PBEsol gives a (11$\bar{2}$0)-oriented Al$_{4}$ZnAs$_{4}$Se surface in R3m (thickness t = 8.0 Å) a calculated bandgap energy of 1.18 eV.
HSEsol gives Pt$_{2}$YCa in Fm$\bar{3}$m a calculated bandgap energy of 0.00 eV.
PBEsol predicts that PbKP in P6$_{3}$mc has a calculated bandgap energy of 0.55 eV.
HISS predicts that zinc telluride (ZnTe) in P6$_{4}$22 has a calculated bandgap energy of 1.67 eV. In the lab, ZnTe (F-43m) shows a band gap of 2.26 eV.
HSE06 gives a (010)-oriented Rh$_{5}$W surface in Amm2 (thickness t = 4.1 Å) a calculated bandgap energy of 0.00 eV.
HSE06 predicts that Ir$_{3}$MnNb$_{2}$ in P2/m has a calculated bandgap energy of 0.00 eV.
HSE06 gives AlTe in Fm-3m a calculated bandgap energy of 0.00 eV.
HSE06 predicts that the (110) surface of K3BP2 in C2/c (18.5 Å film) has a calculated bandgap energy of 1.99 eV.
r2SCAN predicts that the (010) surface of Sc3Ta2NbC6 in C2/m (9.5 Å film) has a calculated bandgap energy of 0.00 eV.
LDA gives GaAl$_{2}$Zn$_{2}$AuY$_{3}$ in Amm2 a calculated bandgap energy of 0.00 eV.
r2SCAN+rVV10 gives a (10$\bar{1}$0)-oriented Ru$_{5}$W surface in P$\bar{6}$2m (thickness t = 16.3 Å) a calculated bandgap energy of 0.00 eV.
r2SCAN predicts that an ultrathin sheet of WSTe in P6$_{3}$mc (thickness of 2 layers) (remark: doubtful: the gap is so narrow that the bands may be crossed or inverted) has a calculated bandgap energy of 0.09 eV.